DFT results

Measurements on La2Zr2O7 (Fd-3m) find a shear modulus of 94.2 GPa (pyrochlore, ceramic, 298 K, fully dense value, ultrasonic pulse-echo), a Young's modulus of 236.2 GPa (polycrystal, 95.5% dense, pulse-echo) and a Poisson's ratio of 0.268 (pyrochlore, 298 K, ultrasonic pulse-echo). optB88-vdW predicts that pyrochlore lanthanum zirconium oxide has an isotropic shear modulus of 85.3 GPa, an isotropic Young's modulus of 218 GPa, an isotropic Poisson's ratio of 0.277, an elastic constant C11 of 270 GPa, an elastic constant C12 of 109 GPa and an elastic constant C13 of 109 GPa.